Calculated properties

| Formula | Space group | Case | Functional | Result | experiment |
|---|---|---|---|---|---|
| In₂Al₃N₅ | R3m | Ga incorporated on the In sublattice (Ga_In) (site 2 of 2), 1 in 6 | PBEsol | length of lattice vector a 3.237 Å; c lattice constant 40.05 Å; average bond length at the dopant site (4 nearest neighbors) 1.939 Å; ΔV/V (per-atom volumes) -2.204 % | - |
| LaSO | Cmce | - | r2SCAN | length of lattice vector a 13.25 Å; lattice constant b 5.945 Å; c lattice constant 5.940 Å; density ρ 5.308 g/cm³; average nearest-neighbor distance 2.289 Å; shortest interatomic distance 2.092 Å | a = 13.215, b = 5.943, c = 5.938 Å (diffraction, on the paper's own axes) |
| TaNbIn | I4mm | - | r2SCAN | length of lattice vector a 3.495 Å; c lattice constant 9.445 Å | - |
| magnesium zirconate (MgZrO₃) | R-3 | Ga incorporated on the Mg sublattice (Ga_Mg), 1 in 8 | r2SCAN | length of lattice vector a 5.328 Å; c lattice constant 14.11 Å; average bond length at the dopant site (6 nearest neighbors) 2.067 Å; ΔV/V (per-atom volumes) -0.354 % | - |
| Al₇P₆As | Imm2 | - | r2SCAN | length of lattice vector a 3.895 Å; lattice constant b 27.26 Å; c lattice constant 5.503 Å | - |
| A15 V₃Pd | - | As incorporated on the Pd sublattice (As_Pd), 12.5% As | r2SCAN | length of lattice vector a 4.772 Å; average bond length at the dopant site (12 nearest neighbors) 2.617 Å; ΔV/V (per-atom volumes) -0.571 % | - |
| IrPt8 | I4/mmm | - | r2SCAN | length of lattice vector a 8.345 Å; c lattice constant 3.921 Å; density ρ 21.32 g/cm³; average nearest-neighbor distance 2.760 Å; shortest interatomic distance 2.754 Å | - |
| Ga₆AlAsSb₆ | Imm2 | Ge incorporated on the Sb sublattice (Ge_Sb) (site 3 of 3), 1 in 12 | r2SCAN | length of lattice vector a 4.258 Å; lattice constant b 29.96 Å; c lattice constant 6.028 Å; average bond length at the dopant site (4 nearest neighbors) 2.464 Å; ΔV/V (per-atom volumes) -1.651 % | - |
| β-ditantalum nitride | - | - | r2SCAN | length of lattice vector a 5.290 Å; c lattice constant 4.933 Å | a = 5.255, c = 4.919 Å (trigonal) |
| Zr6CoSi2 | P31m | Zn substituting for Co, 1 in 6 | r2SCAN | length of lattice vector a 7.498 Å; c lattice constant 3.571 Å; average bond length at the dopant site (6 nearest neighbors) 2.720 Å; ΔV/V (per-atom volumes) 0.649 % | - |
| Sc₅Ir₆Sn | C2/m | - | r2SCAN | length of lattice vector a 8.040 Å; lattice constant b 13.37 Å; c lattice constant 4.450 Å | - |
| CaRuBN | P4/nmm | - | r2SCAN | length of lattice vector a 3.587 Å; c lattice constant 8.027 Å; density ρ 5.337 g/cm³; average nearest-neighbor distance 1.866 Å; shortest interatomic distance 1.375 Å | - |
| ringwoodite (magnesium orthosilicate) | - | Sr incorporated on the Mg sublattice (Sr_Mg), 1 in 8 | HSE06 | length of lattice vector a 8.231 Å; average bond length at the dopant site (6 nearest neighbors) 2.300 Å; ΔV/V (per-atom volumes) 6.499 % | - |
| LaCu2Bi2S2O4 | C2/m | I substituting for S, 1 in 8 | r2SCAN+D3(BJ) | length of lattice vector a 5.567 Å; lattice constant b 5.567 Å; c lattice constant 12.32 Å; average bond length at the dopant site (4 nearest neighbors) 2.919 Å; ΔV/V (per-atom volumes) 2.540 % | - |
| Y4AsP2Se | P2/m | S substituting for Se, 1 in 4 | r2SCAN | length of lattice vector a 6.999 Å; lattice constant b 4.042 Å; c lattice constant 7.018 Å; average bond length at the dopant site (6 nearest neighbors) 2.882 Å; ΔV/V (per-atom volumes) -0.671 % | - |
| La₆RhTe₂ | P-62m | Br incorporated on the Te sublattice (Br_Te), 25% Br | r2SCAN | length of lattice vector a 8.870 Å; c lattice constant 4.024 Å; average bond length at the dopant site (9 nearest neighbors) 3.382 Å; ΔV/V (per-atom volumes) -1.244 % | - |
| CoPtNiAl | Cm | - | r2SCAN | length of lattice vector a 4.693 Å; lattice constant b 2.710 Å; c lattice constant 8.243 Å | - |
| beta-Ti₃Au | - | Si incorporated on the Au sublattice (Si_Au), 1 in 8 | r2SCAN | length of lattice vector a 5.072 Å; average bond length at the dopant site (12 nearest neighbors) 2.823 Å; ΔV/V (per-atom volumes) -0.702 % | - |
| Hf₅Ir₃ | P6₃/mcm | Au incorporated on the Ir sublattice (Au_Ir), 16.7% Au | r2SCAN | length of lattice vector a 8.005 Å; c lattice constant 5.485 Å; average bond length at the dopant site (11 nearest neighbors) 2.958 Å; ΔV/V (per-atom volumes) 1.359 % | - |
| φ-AgIn₂ | I4/mcm | Al incorporated on the In sublattice (Al_In), 6.25% Al | r2SCAN | length of lattice vector a 6.795 Å; c lattice constant 5.771 Å; average bond length at the dopant site (15 nearest neighbors) 3.323 Å; ΔV/V (per-atom volumes) -1.292 % | - |
| LiSnBr₃ | P-1 | Se incorporated on the Br sublattice (Se_Br) (next to 1 Li), 1 in 18 | r2SCAN | length of lattice vector a 4.451 Å; lattice constant b 6.943 Å; c lattice constant 10.13 Å; ΔV/V (per-atom volumes) -2.718 % | - |
| β-Nb2C | P-31m | Pb substituting for Nb, 1 in 18 | r2SCAN | length of lattice vector a 5.473 Å; c lattice constant 4.972 Å; average bond length at the dopant site (3 nearest neighbors) 2.475 Å; ΔV/V (per-atom volumes) 1.657 % | - |
| Fe₅Ge₃ | P6₃/mcm | Co incorporated on the Fe sublattice (Co_Fe) (8-fold site), 1 in 20 | r2SCAN | length of lattice vector a 6.992 Å; c lattice constant 4.806 Å; average bond length at the dopant site (8 nearest neighbors) 2.437 Å; ΔV/V (per-atom volumes) -1.433 % | - |
| Sn₂GeTe₄ | P-1 | - | r2SCAN | length of lattice vector a 4.187 Å; lattice constant b 7.385 Å; c lattice constant 8.278 Å | - |